Calculated properties

tetragonal SrFeO₄ (strontium ferrate(VI)) (space group I4₁/a), temperature: 300 / Boltzmann equation in the hybrid HSE06 / mean frequency-normalised phonon linewidth at room temperature from HSE06 Boltzmann transport 3.84 % / coherence (tunnelling) conductivity normalised to total κL at room temperature (HSE06 + BTE) 20.25 %
orthorhombic HfCoGe (hafnium cobalt germanide) (space group Pnma) / r2SCAN+DMFT at 600 K with a fixed double counting (remark: with mostly assumed scattering) / paramagnetic-state electron thermal conductivity at 600 K from dynamical mean-field theory 11.3 W/(m·K)
Sc2SbP (space group P63/mmc), (10-10) surface / DFT-r2SCAN / workfunction 4.60 eV
Bi2Ge3O9 (space group P63/m) / r2SCAN with independent particles and HSE06's gap, at 589 nm / refractive-index anisotropy Δn at 589 nm (when below the direct energy gap) 0.029 / n at 589 nm (for ħω < direct Eg) 1.91
rhombohedral Ba₂BiNbO₆ (barium bismuth niobium oxide) (space group R3̄) / HSE06+D3 / calculated direct band gap 3.10 eV / ρ 7.33 g/cm³ / signed distance to the hull of all other phases (positive above) 22 meV/atom; vs measured: Ba2BiNbO6 (double perovskite, R-3): smallest direct gap 3.24 eV (film, UV-vis transmission and reflection)
orthorhombic As₃Ga₅Te₃ (space group Pmm2) / r2SCAN+rVV10 / K0 52 GPa
orthorhombic Ga₂AlN₃ (gallium aluminum nitride) (space group Cmc2₁) / DD-r2SCANH with spin-orbit coupling / calculated Eg 4.69 eV; vs measured: Ga2AlN3 (alloy, P63mc): band gap 4.09 eV (film, photoluminescence peak)
orthorhombic Sc₃NbP₂ (scandium niobium phosphide) (space group Pmc2₁) / DFT-r2SCAN / K0 120 GPa
orthorhombic LiHgI₃ (lithium mercury iodide) (space group Cmc2₁) / phonons at Γ and the response to a field (r2SCAN+rVV10) / low-frequency dielectric constant used as input to AMSET 10.7 / polar phonon effective energy ħω_eff 15 meV
orthorhombic HfSe₅ (hafnium selenide) (space group Cmcm) / r2SCAN, with independent particles / film extinction coefficient at 365 nm 1.18 / refractive index n of the film at 365 nm 2.29
orthorhombic PbS (lead sulfide) (space group Pnma) / r2SCAN+rVV10 / maximum directional lattice thermal conductivity at room temperature from the Boltzmann transport equation with r2SCAN 2.34 W/(m·K)
beta-tantalum oxynitride (space group P2₁/c), gap: HSE06, wavelength: 450, thickness: 500 / an independent-particle absorption spectrum (r2SCAN+rVV10, shifted to HSE06's gap) / calculated absorption onset relative to the band gap 0.32 eV / refractive index at 450 nm 2.94 / optical birefringence at 450 nm 0.303
orthorhombic Ca₃IrSi₃ (calcium iridium silicide) (space group Cmcm), (021) surface / DFT-r2SCAN / surface formation energy 0.98 J/m2
graţianite (Bi₂MnS₄) / r2SCAN+rVV10 (remark: without scattering by spins) / lattice thermal conductivity κa at room temperature from r2SCAN BTE calculations 1.33 W/(m·K) / lattice contribution to the thermal conductivity along b at room temperature (Boltzmann transport, r2SCAN meta-GGA) 2.06 W/(m·K) / lattice thermal conductivity along the c axis at room temperature (BTE, r2SCAN) 0.92 W/(m·K) / mean κ_lat at room temperature with no phonon–isotope scattering (r2SCAN phonon BTE) 1.43 W/(m·K) / maximum directional lattice thermal conductivity at room temperature from the Boltzmann transport equation with r2SCAN 2.06 W/(m·K)
rhombohedral LuCu₃S₃ (lutetium copper sulfide) (space group R3̄) / r2SCAN, of the electrons alone, at long wavelengths / index of refraction (n) 2.945 / birefringence magnitude 0.150
orthorhombic As₃KSi₃ (space group Pbam), temperature: 300 / DFT-HSE06 / largest principal value of the lattice thermal conductivity tensor at room temperature (HSE06, phonon BTE) 4.86 W/(m·K) / orientation-averaged phonon thermal conductivity at room temperature excluding phonon-isotope scattering (BTE with the HSE06 hybrid functional) 2.18 W/(m·K) / HSE06-BTE ratio of four-phonon to total scattering for heat-conducting modes at room temperature 11.2 % / Λ at κ_cum/κL = 0.5 (HSE06 phonon BTE, 300 K) 13.0 nm / aa component of the lattice thermal conductivity tensor at room temperature (phonon Boltzmann equation, DFT-HSE06) 1.08 W/(m·K) / HSE06-BTE κl ∥ b at room temperature 0.48 W/(m·K)
Al4TiO8 (space group C2/m) / DFT-HSE06 / total magnetic moment per atom 0.00 μB/atom
monoclinic C₂NZr₆ (space group C2/m), spin-orbit: if heavy / linear response in r2SCAN / electron-phonon coupling constant 0.61
LiRhBi2 (space group P-3m1) / Ziman's formula (on r2SCAN's electron-phonon coupling, with PBEsol's spin-orbit correction) / temperature coefficient of the phonon-limited resistivity at room temperature (r2SCAN, with any spin-orbit correction) 0.347 % per K
tetragonal LiCuIn₂Te₄ (lithium copper indium telluride) (space group I4̄) / r2SCAN+rVV10 / shear modulus G 16 GPa / E-modulus 42 GPa
Cs3Cd7 (space group Cmmm) / DFT-r2SCAN / V/N 37.0 A^3/atom
rhombohedral Ca₂O₈P₂Sr (space group R3̄m) / DFT-HSE06 (remark: without LO-TO splitting) / maximum zone-center phonon frequency (no LO-TO splitting) 1080 cm⁻¹
monoclinic Ti₅NbC₃ (titanium niobium carbide) (space group C2/m) / r2SCAN+rVV10 / E_f -0.72 eV atom⁻¹
orthorhombic Ta-Ru-Pd compound Ta₂Ru₃Pd₃ (space group Pmmm) / DFT-PBEsol / Allen–Dynes log-average phonon frequency (SOC included) 18.8 meV / product λ⟨ω²⟩ of EPC constant and mean square phonon frequency (SOC included) 125 meV²